Calculated properties

## RbAgSe4 [P212121]
HSE06 hybrid DFT results
calculated band gap: 1.9 eV
experiment: band gap = 1.58 eV (optical diffuse reflectance)

## Rb3Y2PaTe6 [C2/m]
HSE06 hybrid DFT results
calculated band gap: 0.0 eV

## trigonal TlPuVCl6 [P-31c, trigonal]
HSE06 hybrid DFT results
calculated band gap: 2.8 eV

## rhombohedral K3Tl3PbO8 [R-3m, rhombohedral]
r2SCAN meta-GGA results
calculated band gap: 1.4 eV

## triclinic C11H11N9O3 [P-1, triclinic]
HSE06 hybrid DFT results
calculated band gap: 3.4 eV

## monoclinic C9H10N2 [P21, monoclinic]
HSE06 hybrid DFT results
calculated band gap: 5.0 eV

## triclinic KTlCuBr6 [P1, triclinic]
HSE06 hybrid DFT results
calculated band gap: 2.2 eV

## hexagonal SnTa3Se6 [P63/mcm, hexagonal]
HSE06 hybrid DFT results
calculated band gap: 0.0 eV

## orthorhombic TlNpF5 [Immm, orthorhombic]
HSE06 hybrid DFT results
calculated band gap: 4.0 eV

## cubic RhPSe [P213, cubic]
r2SCAN meta-GGA results
calculated band gap: 1.4 eV

## Rh2TeO6 [P42/mnm]
HSE06 hybrid DFT results
calculated band gap: 1.5 eV

## trigonal LiPaPt2P2 [P-3m1, trigonal]
r2SCAN meta-GGA results
calculated band gap: 0.0 eV

## orthorhombic Ag3SnF8 [C222, orthorhombic]
HSE06 hybrid DFT results
calculated band gap: 0.0 eV

## tetragonal CsKPdH2 [I4mm, tetragonal]
r2SCAN meta-GGA results
calculated band gap: 1.4 eV

## monoclinic BiCu2RuO6 [C2/c, monoclinic]
r2SCAN+U results
calculated band gap: 0.5 eV

## Pb(N3)Cl [P21/m]
r2SCAN meta-GGA results
calculated band gap: 3.2 eV